Computed values

1. L12 Cu3Al (space group Pm-3m): LDA+SOC calculated band gap E_g 0.00 eV
2. trigonal RbHgGaF6 (space group P312): HSE06 hybrid DFT calculated minimum direct band gap 5.177 eV
3. cubic ZrIr2Zn (space group Fm-3m): HSEsol mean atomic volume 15.2 Å^3/atom
4. tetragonal Rb2TaSI5 (space group I4mm): PET-OMAD-S (machine-learned potential) (remark: without LO-TO splitting) highest phonon wavenumber at q = 0 (without LO–TO splitting) 469 cm^-1
5. rhombohedral InSbO3 (space group R3m): LAK ΔE_f -1.73 eV/atom
6. Rb2ZnCdOSe2 (space group Cm): r2SCAN meta-GGA CBM effective mass 0.23 m0
7. MgPb2SnSe4 (space group C2/m), at 1 GPa: PET-OMat-S (machine-learned potential) mean atomic volume 26.7 Å^3/atom
8. rhombohedral MgGa (space group R-3m): HSE06 hybrid DFT electronic DOS in a window of about ±0.2 eV centered on the Fermi energy 0.346 states/eV per atom, mean Fermi velocity ⟨v_F⟩ 11.86 10⁵ m/s
9. rhombohedral LiScSn2O6 (space group R3): HSE06 hybrid DFT calculated band gap E_g 4.36 eV
10. alpha-HgS, +1.5% uniaxial strain along [0001]: r2SCAN+D3(BJ) cell length a 4.164 angstrom, c 9.699 angstrom, theoretical density 7.959 g/cm3, average nearest-neighbour interatomic distance 2.388 angstrom, minimum distance from Hg to its nearest neighbors 2.388 angstrom, first-shell Hg bond distance (max.) 2.388 angstrom [measured: unstrained HgS (P3121): density = 8.09 g/cm³ (vermilion); unstrained HgS (α (cinnabar), P3121): a = 4.142, c = 9.489 Å]
11. trigonal BAl3SbAs3 (space group P3m1): PET-OMAD-S (machine-learned potential) Hill-averaged shear modulus G_H 31.17 GPa, VRH-averaged elastic modulus E 81.28 GPa, elastic constant C11 99.44 GPa, elastic constant C12 51.81 GPa, elastic constant C13 41.01 GPa, elastic constant C33 163.0 GPa
12. cubic HfRhP (space group F-43m): rSCAN ΔE_f -1.11 eV/atom
13. monoclinic Pb5HgTe6 (space group C2/m): GGA-PBEsol B_0 45 GPa
14. cubic SrAu5 (space group F-43m): HSE12s (remark: doubtful) electronic DOS in a window of about ±0.2 eV centered on the Fermi energy 0.311 states/eV per atom
15. α-As2Te3 (space group C2/m): DFT-LDA lowest zone-center optical phonon frequency (negative if imaginary) 47.10 cm^-1
16. trigonal Sn2SiS2Se4 (space group P3m1): r2SCAN+D3(BJ) (remark: without LO-TO splitting) highest phonon wavenumber at q = 0 (without LO–TO splitting) 454 cm^-1
17. rhombohedral Zr3Co4Zn (space group R-3m): MACE-MPA-0 (machine-learned potential) lowest zone-center optical phonon frequency (negative if imaginary) 91.22 cm^-1
18. wurtzite ZnS (space group P63mc): r2SCAN meta-GGA mean atomic volume 19.6 Å^3/atom [measured: volume = 19.81 Å³/atom (diffraction)]
19. rhombohedral K3Ag3AsP (space group R3m): GGA-PBEsol longitudinal sound speed in the polycrystalline material 3.188 km s⁻¹, S-wave velocity of the polycrystalline material 1.675 km s⁻¹, Debye temperature Θ_D from the average sound velocity 187.7 K
20. orthorhombic La2TaNb3Au4 (space group C222): HSEsol+SOC electronic DOS in a window of about ±0.2 eV centered on the Fermi energy 0.989 states/eV per atom
21. V5Os (space group Cmmm): MACE-MPA-0 (machine-learned potential) (remark: without LO-TO splitting) highest phonon wavenumber at q = 0 (without LO–TO splitting) 306 cm^-1
22. tetragonal KRbAl2Si2 (space group P4mm): MACE-MPA-0 (machine-learned potential) mean atomic volume 26.6 Å^3/atom
23. trigonal Al2WO6 (space group P-31m), at 5 GPa: PET-MAD-S 1.6 (machine-learned potential) mean atomic volume 9.1 Å^3/atom
24. Hf2H4Se3S (space group Cm): rVV10 (remark: doubtful: the cell and its end members may not have kept one structure) E_mix (ref. HfH2Se2 and HfH2S2, both C2/m) 0.138 meV/atom
25. CuAgS4O10 (space group P-1): r2SCAN+D3(BJ) (remark: doubtful: it relaxed to a cell whose proportions differ from the given one's by over 8%) mean atomic volume 15.0 Å^3/atom
26. tetragonal Rb2In2PbSn (space group P4mm): HISS lowest zone-center optical phonon frequency (negative if imaginary) 19.22 cm^-1
27. orthorhombic CaLaIrZn (space group Amm2): HSE06 hybrid DFT S-wave velocity of the polycrystalline material 1.851 km s⁻¹, Debye temperature Θ_D from the average sound velocity 211.0 K
28. L10 VIr, +3.6% shear strain between [110] and [001]: PBEsol+DMFT largest long-lived d-shell local moment in the paramagnetic state 0.301 Bohr magnetons, largest equal-time local magnetic moment of any d shell 1.867 Bohr magnetons, effective mass enhancement 1.272
29. tetragonal Pt4SO3 (space group I-42m): r2SCAN meta-GGA ΔE_f -0.44 eV/atom
30. rhombohedral ordered Al0.5Ga0.5N (space group R3m), -0.8% biaxial strain in the (0001) plane: GGA-PBEsol mean atomic volume 10.8 Å^3/atom
31. hexagonal Mg3Ir2RhSn3 (space group P-62m): r2SCAN meta-GGA electronic DOS in a window of about ±0.2 eV centered on the Fermi energy 0.444 states/eV per atom
32. orthorhombic Ba2PtO4 (space group Cmmm): DFT-LDA calculated minimum direct band gap 0.462 eV